Calculated properties

Compound, Symmetry, Case, Theory, Remark, Result, expt.
AlN, F-43m, at 6 GPa, HSE, -, mean electron mass 0.36 electron masses, -
CsCoCl3, P63/mmc, "+2.25% biaxial strain in (0001), no Poisson relaxation", DFT-LDA, -, density of states within about 0.2 eV of the Fermi level 0.930 states/eV per atom; spin polarisation near the Fermi level -99.92 %; largest spin moment on one atom 2.393 μB, "CsCoCl3 (P63/mmc): ordered moment = 3.11 μB (for Co, extrapolated to 0 K, by neutron diffraction, on a single crystal)"
RuIrCo4, C2/m, -, r²SCAN, -, net moment 1.59 μB per atom, -
C4H8N2O2Se, P-1, pressure: 3 GPa, HSE06+D3, -, longest distance from C to its first shell of neighbours 1.394 Å; change in volume -14.07 %, -
K2HgSiTe4, I-42m, +1.5% axial strain in the [001] direction, HSE, -, theoretical band gap 1.61 eV, -
ordered CuGa0.5Al0.5Se2, Aem2, -, r²SCAN, -, energy of formation -0.63 eV per atom, -
Mo4Ag, I4/m, -, r²SCAN, -, lattice constant a 7.070 Å; lattice constant c 3.195 Å; density 10.22 g/cm³; mean distance to the nearest neighbour 2.705 Å, -
Sn4Ge2STe5, P3m1, -, r²SCAN, -, mean electron mass 0.28 electron masses, -
Sr2PtNiO6, R-3, "(11-20) biaxial strain, ε = -1.5%", GGA-PBEsol, -, "density of states within about 0.2 eV of the Fermi level 0.541 states/eV per atom; energy relative to the unstrained cell 3.804 meV/atom; mean in-plane stress, positive in tension -3.432 GPa", -
V3Se4Te2, P3m1, (11-20)-layered antiferromagnetic order, r²SCAN+D3(BJ), doubtful: it includes the strain energy of another functional's geometry, energy relative to the ferromagnetic start 69.35 meV per V atom, -
Ti3Ru2Ir, I4/mmm, "I4/mmm site ordering, fraction of unlike pairs = 67%", PET-MAD-S 1.6 (machine-learned potential), -, volume 14.7 Å³ per atom, -
ordered Rb3OCl0.5Br0.5, Cmmm, -, MACE-MPA-0 (machine-learned potential), -, bulk modulus 19 GPa, -